Computed values

yttrium indium selenide (YIn3Se6) (space group R3) / r²SCAN / calculated smallest direct band-gap energy Eg,dir 0.92 eV
platinum tantalum oxide (PtTa2O7) (space group C2/c) / r²SCAN / calculated smallest direct band-gap energy Eg,dir 1.56 eV
ordered Mg0.75Zn0.25O (space group Cm) / HSE06 / calculated smallest direct band-gap energy Eg,dir 4.32 eV
NaBiO3 (space group R-3c) / HSE06 / calculated smallest direct band-gap energy Eg,dir 2.52 eV / calculated Eg (with SOC) 2.53 eV [experimental value: NaBiO3 (R-3): optical gap 2.6 eV (at an unstated temperature)]
strontium zirconium titanium nitride (Sr2ZrTiN4) (space group P4/nmm) / HSEsol / calculated smallest direct band-gap energy Eg,dir 1.65 eV / calculated Eg (with SOC) 1.62 eV / D_calc 5.04 g cm⁻³ / ΔE vs. competing phases 22 meV per atom
Hg4BeSe5 (space group I-4) / HSE06 / calculated smallest direct band-gap energy Eg,dir 0.61 eV
Bi2MgSe4 (space group Imma) / r²SCAN / calculated smallest direct band-gap energy Eg,dir 1.00 eV
cesium sodium tungsten sulfide (Cs3NaW2S8) (space group P-3m1) / HSE06+D3 / calculated smallest direct band-gap energy Eg,dir 2.93 eV / calculated Eg (with SOC) 2.89 eV / D_calc 4.11 g cm⁻³ / ΔE vs. competing phases 43 meV per atom
thorium telluride (ThTe2) (space group P-3m1) / r²SCAN+rVV10 / calculated smallest direct band-gap energy Eg,dir 1.96 eV
lead tin oxide (Pb3SnO6) (space group R3) / HSE06 / calculated smallest direct band-gap energy Eg,dir 2.50 eV
barium oxyapatite (Ba10O(PO4)6) / HSE06 / calculated smallest direct band-gap energy Eg,dir 3.82 eV / calculated Eg (with SOC) 3.80 eV
chalcopyrite AgAlS2 / HSE06 / calculated smallest direct band-gap energy Eg,dir 3.16 eV / calculated Eg (with SOC) 3.13 eV / D_calc 3.86 g cm⁻³ / ΔE vs. competing phases -93 meV per atom [experimental value: band gap 3.13 eV (single crystal, room-temperature gap), band gap 3.13 eV (chalcopyrite), density 3.94 g/cm³ (chalcopyrite)]
LiHgZn3InS6 (space group Pm) / HSE06 / calculated smallest direct band-gap energy Eg,dir 2.48 eV / calculated Eg (with SOC) 2.47 eV
ReN2H (space group P63mc) / HSE06 / calculated smallest direct band-gap energy Eg,dir 2.75 eV
strontium aluminum oxide (SrAl2O4) (space group Fd-3m) / HSE06 / calculated smallest direct band-gap energy Eg,dir 5.45 eV [experimental value: SrAl2O4 (P21): band gap 6.5 eV]
potassium sulfide (K2S2) (space group P-62m) / HSE06 / calculated smallest direct band-gap energy Eg,dir 2.95 eV
Hg4CdSe5 (space group I-4m2) / HSE06 / calculated smallest direct band-gap energy Eg,dir 0.12 eV / calculated Eg (with SOC) 0.00 eV
thallium barium rhenium oxide (TlBa2ReO6) (space group I4/m) / HSE06 / calculated smallest direct band-gap energy Eg,dir 1.96 eV
ordered BeTe0.5Se0.5 (space group I-42d) / HSE06 / calculated smallest direct band-gap energy Eg,dir 2.93 eV
NaMg3AlTe5 (space group P213) / HSE06 / calculated smallest direct band-gap energy Eg,dir 2.97 eV
Ac2Mo3S12 (space group C2/c) / HSE06 / calculated smallest direct band-gap energy Eg,dir 1.59 eV / calculated Eg (with SOC) 1.53 eV
SiC (space group P-3m1) / HSE06 / calculated smallest direct band-gap energy Eg,dir 2.69 eV [experimental value: SiC (3C, F-43m): smallest direct gap 6.0 eV (298 K)]
zinc beryllium telluride (ZnBe3Te4) (space group P-4m2) / HSE06 / calculated smallest direct band-gap energy Eg,dir 2.65 eV / calculated Eg (with SOC) 2.35 eV
angelellite (Fe4O3(AsO4)2) / HSE06 / calculated smallest direct band-gap energy Eg,dir 3.44 eV
orthorhombic SnSe (space group Pnma) / rev-vdW-DF2 / calculated smallest direct band-gap energy Eg,dir 0.70 eV [experimental value: smallest direct gap 1.07 eV (orthorhombic (GeS-type, Pnma), single crystal, 20 K, photoreflectance)]
hexagonal InGaO3 (space group P63/mmc) / HSE06 / calculated smallest direct band-gap energy Eg,dir 3.49 eV / calculated Eg (with SOC) 3.26 eV [experimental value: InGaO3 (β-Ga2O3 type, C2/m): band gap 3.3 eV (approximate)]
Cs2ThCl4F2 (space group C2/m) / r²SCAN+rVV10 / calculated smallest direct band-gap energy Eg,dir 5.69 eV
proustite Ag3AsS3 / HSE06 / calculated smallest direct band-gap energy Eg,dir 2.44 eV [experimental value: smallest direct gap 2.17 eV (optical absorption)]
La3InS6 (space group P21212) / HSE06 / calculated smallest direct band-gap energy Eg,dir 1.82 eV / calculated Eg (with SOC) 1.80 eV
alpha-MnS (space group Fm-3m) / HSE06 / calculated smallest direct band-gap energy Eg,dir 3.53 eV / D_calc 4.10 g cm⁻³ / ΔE vs. competing phases 41 meV per atom [experimental value: density 4 g/cm³ (green form)]
K8W3S7 (space group R-3) / HSE06 / calculated smallest direct band-gap energy Eg,dir 0.87 eV / calculated Eg (with SOC) 0.74 eV
Ba2ZnTeO6 (space group R-3m) / HSE06 / calculated smallest direct band-gap energy Eg,dir 4.03 eV